Formula, Space group, Case, experimental value, Functional, Remark, Result
Eu2SeTe, "Pmmn, #59", -, -, r²SCAN, -, density of electronic states g(E) within roughly 0.2 eV on either side of the Fermi level 1.510 states/eV per atom; spin polarization P close to the Fermi level 99.10 %; max. atomic spin moment ms 6.562 μB
NiSn2, "Pnnm, #58", -, -, AM05, -, density of electronic states g(E) within roughly 0.2 eV on either side of the Fermi level 0.422 states/eV per atom
Ca2OS, "R-3m, #166", -, -, r2SCAN+D3(BJ), doubtful: it includes the strain energy of another functional's geometry, E_form -2.77 eV atom⁻¹
SrMg2Bi2, "I4/mmm, #139", ε_biax = +1% in the (001) plane, -, GW (G₀W₀@r2SCAN), -, calculated band gap 0.49 eV
TaV5Se4, "Cmmm, #65", -, -, r2SCAN+rVV10, -, "density of electronic states g(E) within roughly 0.4 eV on either side of the Fermi level 0.804 states/eV per atom; frequency of the highest optical mode at Γ in the computed cell 328.4 cm-1; energy of mixing ΔE_mix (reference states: Ta3Se2 and V3Se2, both in space group I4/mmm) 14.30 meV per atom"
AgZnGaS3, "Cm, #8", -, -, PET-OMAD-S (machine-learned potential), -, average volume per atom 20.4 Å^3/atom
SnHfO3, "R3m, #160", ε_biax = -3% in the (0001) plane, -, LAK, -, average volume per atom 14.1 Å^3/atom
SrNiF6, "R-3m, #166", ε_biax = -1.5% in the (11-20) plane, -, r²SCAN, -, min. optical phonon freq. at Γ (imag. as negative) -52.47 cm-1; mean high-frequency relative permittivity 3.033; isotropically averaged refractive index n(λ → ∞) 1.742
MnFe2, Cmcm, -2.4% biaxial strain in the (100) plane, -, MEAM (force field), without LO-TO splitting, highest Γ-point phonon frequency 273 cm-1
SrCdS2O8, "R-3, #148", -, -, r2SCAN+D4, doubtful, hole effective mass (harmonic mean over directions) 3.035 m_e
hexagonal H4NF, -, under an applied pressure of 12 GPa, H4NF (P63mc) at ambient pressure: volume 10.17 Å³/atom (diffraction), LDA, -, average volume per atom 6.9 Å^3/atom
Ti4RuCu, "P4/mmm, #123", in the Ti4RuAg lattice, -, HSE06, -, calculated band gap 0.00 eV
Cs2GeCl4Br2, "I4/mmm, #139", -, -, PBEsol, -, elastic stiffness coefficient c33 15.07 GPa; elastic stiffness coefficient c44 7.33 GPa; VRH Poisson's ratio 0.265; polycrystalline P-wave velocity 2.250 km s⁻¹; isotropic aggregate VS 1.273 km s⁻¹; ΘD (elastic) 134.2 K
PtPd6Ag, "Fm-3m, #225", in the PtPd6Cu lattice, -, HSE06, -, density of electronic states g(E) within roughly 0.2 eV on either side of the Fermi level 1.199 states/eV per atom
Cu2CdSiSe4, "Pmn21, #31", -1% uniaxial strain parallel to [100], -, PBEsol, -, min. optical phonon freq. at Γ (imag. as negative) 38.61 cm-1
AuCd, Pnma, on the lattice of AuGa, -, PBEsol, without LO-TO splitting, highest Γ-point phonon frequency 203 cm-1
WRu2Ni, "P4/mmm, #123", -1% uniaxial strain parallel to [001], -, PBEsol, -, calculated band gap 0.00 eV
LiBiH6, "P312, #149", -, -, HSE06, -, E_form 0.51 eV atom⁻¹
cubic antiperovskite Mn3InN, -, -, -, PBEsol, -, E_form -0.24 eV atom⁻¹
Ba3CaS4, "P4/mmm, #123", in the Ba3CaSe4 lattice, -, PBEsol, -, min. optical phonon freq. at Γ (imag. as negative) -74.92 cm-1; mean high-frequency relative permittivity 4.816; isotropically averaged refractive index n(λ → ∞) 2.195; birefringence (ne − no) 0.001
NbGaBr6, R-3, -, -, optB88-vdW, -, calculated band gap 0.64 eV
TaHfSi, "Fmmm, #69", -, -, PBEsol, -, polycrystalline P-wave velocity 5.230 km s⁻¹; isotropic aggregate VS 3.104 km s⁻¹; ΘD (elastic) 399.6 K
YAgSSe, "Cmm2, #35", -, -, vdW-DF-cx, -, calculated Eg (direct) 0.964 eV
Ga3N2As, "P3m1, #156", -, -, PBEsol+D3(BJ), -, density of electronic states g(E) within roughly 0.4 eV on either side of the Fermi level 0.103 states/eV per atom